Simulation summary

Task: estimate the DFT-r2SCAN result for GeSiO4 (No. 65) (P = 16 GPa).
Answer: theoretical smallest direct gap 4.713 eV

Task: estimate the DFT-r2SCAN result for TiAuIn2 (No. 123).
Answer: cell parameter a 4.323 angstrom, c 4.094 angstrom, density 10.29 g/cm^3, average nearest-neighbour interatomic distance 2.977 angstrom and average distance from In to its 12 nearest neighbors 3.004 angstrom

Task: estimate the BLYP result for ScZrRhCu (No. 216) (ε_biax = +2.25% in the (001) plane).
Answer: electronic density of states near the Fermi level (within about 0.2 eV) 0.786 states/eV per atom and mean Fermi velocity ⟨vF⟩ 3.702 10⁵ m/s

Q: What does DFT (LDA) give for SrHgIn2Ge (No. 107)?
A: The electronic density of states near the Fermi level (within about 0.2 eV) is 0.311 states/eV per atom.

Q: What does HSE06+D3(BJ) give for Nb4C2SeSTe2 (No. 8)?
A: The E_form is -0.86 eV per atom.

Task: estimate the DFT-r2SCAN result for B3 magnesium sulfide.
Answer: volume per atom 22.6 Å³/atom
In the lab, MgS (Fm-3m) shows a volume of 17.61 Å³/atom (diffraction).

Task: estimate the r2SCAN+D3(BJ)-ATM result for LiZnInSe3 (No. 1).
Answer: volume per atom 24.6 Å³/atom

Q: What does PET-OMAD-S (machine-learned potential) give for Cd5ZnS2Te4 (No. 156)?
A: The G_VRH is 15.60 GPa, the Hill-averaged Young's modulus is 42.03 GPa, the elastic stiffness coefficient c11 is 70.37 GPa, the elastic stiffness coefficient c12 is 33.50 GPa, the elastic stiffness coefficient c13 is 31.54 GPa and the elastic stiffness coefficient c33 is 79.12 GPa.

Q: What does rigid-ion Morse (force field) give for MgZn5O6 (P-3m1) (+1% uniaxial strain along [0001])?
A: The volume per atom is 9.2 Å³/atom.

Task: estimate the GW (G₀W₀@HSE06) result for cadmium cyanamide (CdCN2) (No. 166) (ε_biax = -1% in the (0001) plane).
Answer: theoretical bandgap 4.32 eV

Q: What does DFT (LDA) give for WCo (No. 51) (ε_biax = +1.5% in the (001) plane) (remark: without LO-TO splitting)?
A: The highest-frequency Γ mode without LO–TO splitting is 271 cm⁻¹.

Task: estimate the DFT-r2SCAN result for Al3BN2P2 (No. 115) (P = 4 GPa) (remark: without LO-TO splitting).
Answer: highest-frequency Γ mode without LO–TO splitting 747 cm⁻¹